rVV10 gives orthorhombic CuSiO₃ (No. 51) (-3% strain applied along the [010] axis) (remark: not the ground state) a lowest Γ-point phonon frequency excluding acoustic modes (imaginary reported as negative) of 50.95 cm⁻¹.
PET-OMat-S (machine-learned potential) predicts that ZrSi2-type HfSi₂ has a lowest Γ-point phonon frequency excluding acoustic modes (imaginary reported as negative) of 103.7 cm⁻¹.
r2SCAN gives K5H4F (R-3m) (+2.4% shear strain between [0001] and [11-20]) a lowest Γ-point phonon frequency excluding acoustic modes (imaginary reported as negative) of 49.94 cm⁻¹.
HSE06 gives KNaTiWN4 (I-4) an E_f of -0.8 eV atom⁻¹.
PBEsol gives orthorhombic Li₃Nb₃Fe₂OsSn₃ (No. 44) a V/N of 15 A^3/atom.
PET-OMat-S (machine-learned potential) predicts that LiNbO3-type MgSiO₃ (at 4.5 GPa) has an average lattice thermal conductivity at 300 K of 17.97 W/(m·K), a basal-plane (⊥ c) lattice thermal conductivity at T = 300 K of 18.40 W/(m·K), a lattice contribution to the c-axis thermal conductivity at 300 K of 17.10 W/(m·K) and an isotropic average of the lattice thermal conductivity tensor at 300 K in the absence of isotopic disorder of 18.25 W/(m·K). In the lab, MgSiO3 (enstatite, Pbca) at ambient pressure shows a thermal conductivity of 4.5 W/(m K) (298 K, average of literature measurements, mostly 20-35 C), a thermal conductivity of 4.47 W/(m K) (293 K) and a thermal conductivity of 4.34 W/(m K) (293 K).
LDA predicts that tetragonal VCr₂ (No. 139) has a V/N of 11 A^3/atom.
PBEsol gives LaCuAs (P-6m2) a crystallographic density Dx of 7.372 g/cm3, a mean nearest-neighbour (NN) spacing of 2.654 Å, an a-axis length of 4.136 Å, a unit-cell edge length c of 4.217 Å and an average Cu-site bond length (3 nearest neighbors) of 2.388 Å.
rev-vdW-DF2 predicts that hexagonal BN (No. 187) (at 3 GPa) has a V/N of 8 A^3/atom. In the lab, BN (F-43m) at ambient pressure shows a volume of 5.91 Å³/atom (diffraction).
PBEsol predicts that α-SrSiO3 (C2/c) (+0.8% biaxial strain in the (100) plane) has an elastic strain energy of 0.901 meV atom⁻¹ and a mean biaxial stress (tension positive) of 1.211 GPa.
PBEsol predicts that wurtzite GaN (No. 186) ((101̄0) plane strained biaxially by +1%) has an elastic strain energy of 2.708 meV atom⁻¹ and a mean biaxial stress (tension positive) of 3.757 GPa.
r2SCAN+D4 predicts that B2Al4P3As3 (P3m1) has a V/N of 19 A^3/atom.
r2SCAN gives orthorhombic CaMg₂CdO₄ (No. 65) ((001) plane strained biaxially by -1.5%) (remark: without LO-TO splitting) a maximum zone-center phonon frequency (no LO-TO splitting) of 602 cm⁻¹.
MACE-MPA-0 (machine-learned potential) gives orthorhombic V₂TiMoSi₄ (No. 25) a lowest Γ-point phonon frequency excluding acoustic modes (imaginary reported as negative) of -128.6 cm⁻¹.
HISS gives tetragonal Mg₅PdIn (No. 123) a computed Eg of 0.0 eV.
rVV10 gives SnSTe (C2/m) (-0.8% biaxial strain in the (100) plane) a N(E) within ~0.2 eV of EF of 0.282 states/eV per atom, an elastic strain energy of 0.751 meV atom⁻¹ and a mean biaxial stress (tension positive) of -0.624 GPa.
HSE06 gives Pb4CdS5 (I4/m) a computed direct gap Eg,dir of 1.506 eV and a mh* (harmonic average over directions) of 0.344 mₑ.
PBEsol predicts that tetragonal ordered Ti₀.₂₅Hf₀.₂₅Zr₀.₅ (No. 123) has a ρλ figure of merit for basal-plane transport of 5.932 10⁻¹⁶ Ω m² and a c-axis resistivity–mean free path product of 5.982 10⁻¹⁶ Ω m².
HSE06 predicts that rhombohedral Ag₃AuTeSe (No. 146) has a computed Eg of 1.0 eV.
PBEsol predicts that hexagonal LaAuSi (No. 186) has a C33 of 97.85 GPa, a C44 of 44.96 GPa, a ħω_p (directional average) of 2.350 eV, an intraband plasma energy for polarisation parallel to the basal plane of 2.716 eV, a c-axis unscreened plasma energy of 1.347 eV and a (ρλ)_avg over directions of 37.29 10⁻¹⁶ Ω m².
optPBE-vdW predicts that tetragonal Mn₂GaSi (No. 123) (in the Mn₂AlSi lattice) (remark: without LO-TO splitting) has a maximum zone-center phonon frequency (no LO-TO splitting) of 310 cm⁻¹.
r2SCAN predicts that rhombohedral Cd₄PbS₅ (No. 160) has a crystallographic density Dx of 5.004 g/cm3, a mean nearest-neighbour (NN) spacing of 2.571 Å, an a-axis length of 4.183 Å, a unit-cell edge length c of 53.69 Å and an average Pb-site bond length (4 nearest neighbors) of 2.840 Å.
r2SCAN gives rhombohedral Mg₃N₂ (No. 167) (at 4 GPa) an a-axis length of 5.331 Å, a unit-cell edge length c of 14.07 Å, a crystallographic density Dx of 2.904 g/cm3, a mean nearest-neighbour (NN) spacing of 2.065 Å, a shortest N–neighbor distance in the first coordination shell of 2.065 Å and a maximum first-shell bond length around nitrogen of 2.176 Å. In the lab, Mg3N2 (Ia-3) at ambient pressure shows a density of 2.71 g/cm³ (specific gravity).
LC-ωPBE gives chalcopyrite CuAlSe2 (I-42d) (+2.25% uniaxial strain along [110]) (remark: without LO-TO splitting) a maximum zone-center phonon frequency (no LO-TO splitting) of 387 cm⁻¹.